DFT results

Task: estimate the DFT-HSE06 result for LiTaO3 (lithium metatantalate) [R-3c].
Answer: volume 10.6 Å³/atom
When LiTaO3 (R3c) is measured, the volume is 10.57 Å³/atom (293 K, diffraction).